Calculated properties

formula  space group  system  theory  remark  result  experimental value
ordered Mg₀.₇₅Zn₀.₂₅Se  Cmmm  -  TPSSh  -  calculated bandgap 1.22 eV  -
CClN  Pmmn  at 1.5 GPa  rVV10  -  calculated minimum direct band gap 5.515 eV  -
ZnZrO3  R-3  -  vdW-DF-cx  doubtful  hole eff. mass (directional harmonic avg.) 1.659 m₀  -
FeSi-type RuSi  P213  -  SOGGA11  -  frequency of the lowest Γ-point optical mode (negative values denote imaginary frequencies) 167.5 1/cm  -
NaCaBN2  I-4m2  -  DFT (PBEsol)  -  static dielectric constant ε_0 5.7  -
Mo₄Ti₃  R3m  -  DFT (PBEsol)  -  formation enthalpy -0.12 eV atom⁻¹  -
ordered InGaTe₀.₅S₂.₅  Cm  -  r²SCAN+D3(BJ)  -  hole eff. mass (directional harmonic avg.) 0.482 m₀; highest Γ-point phonon frequency of the simulation cell 392.2 1/cm; enthalpy of mixing ΔH_mix from the Cmc21 end members InGaS₃ and InGaTe₃ 14.15 meV/atom  -
ClF₃PdRb₂  Amm2  +2.25% shear strain between [001] and [010]  TASK  -  calculated bandgap 2.40 eV  -
In₂PdRhTi₂Zn₂  P4̄m2  -  PET-OMat-S (machine-learned potential)  without LO-TO splitting  highest Γ-point phonon frequency 238 1/cm  -
Ag₂LaSb₂Sr  P3̄m1  -  PET-MAD-S 1.6 (machine-learned potential)  -  atomic volume 27.8 Å3/atom  -
MgLi2SnS4  I-42m  -  r2SCAN meta-GGA  -  electron effective mass 0.37 m₀  -
ordered Hf₃Te₁.₅Se₀.₅  Amm2  -  HSE12s  doubtful: it includes the strain energy of another functional's geometry  enthalpy of mixing ΔH_mix from the I4/mmm end members Hf₃Te₂ and Hf₃Se₂ 7.829 meV/atom  -
LaO₆PbSrTa  Cm  -  r2SCAN meta-GGA  -  calculated bandgap 3.51 eV  -
Ca₃Lu₂Rh₆Y  Cmmm  -  r²SCAN+D3(BJ)-ATM  -  formation enthalpy -0.69 eV atom⁻¹  -
GeY₅  C2/m  -  PET-OMat-S (machine-learned potential)  doubtful  polycrystalline shear modulus in the Voigt-Reuss-Hill approximation 13.33 GPa; VRH Young's modulus 35.85 GPa; Poisson's ratio (Hill) 0.345; polycrystalline longitudinal elastic wave velocity v_l 3.455 km s⁻¹; polycrystalline transverse sound velocity 1.681 km s⁻¹; Debye temperature Θ_D from the average sound velocity 180.3 K  -
cubic magnesium germanide  -  -  DFT-LDA  -  formation enthalpy -0.31 eV atom⁻¹  formation enthalpy -0.398 eV/atom (cubic, 298 K)
AlMo₂Rh  Pmmm  -  PBEsol+SOC  -  calculated bandgap 0.00 eV  -
ordered Hf₀.₅Ti₁.₅CN  P4/mmm  -  SevenNet-0 (machine-learned potential)  -  formation enthalpy -1.35 eV atom⁻¹  -
Ba₂MgSe₃  Immm  -  revM06  -  calculated bandgap 4.17 eV  -
Hf2N2Se  P63/mmc  -  HSE06 hybrid DFT  -  calculated minimum direct band gap 2.819 eV  -
A15 IrTi₃  -  -  HSE06 hybrid DFT  without LO-TO splitting  highest Γ-point phonon frequency 324 1/cm  -
Fe₂Na₂OSe₂  I4/mmm  -  DFT (PBEsol)  -  polycrystalline transverse sound velocity 2.422 km s⁻¹; Debye temperature Θ_D from the average sound velocity 312.7 K  Debye temperature 277 K (polycrystal, calorimetric, T^3 term of low-temperature heat capacity)
TiAl3-type Pt₃V  -  -  HSE06 hybrid DFT  -  calculated bandgap 0.00 eV  -
AuRu₂Y₃  P4/mmm  -  HSE06 hybrid DFT  -  atomic volume 20.6 Å3/atom  -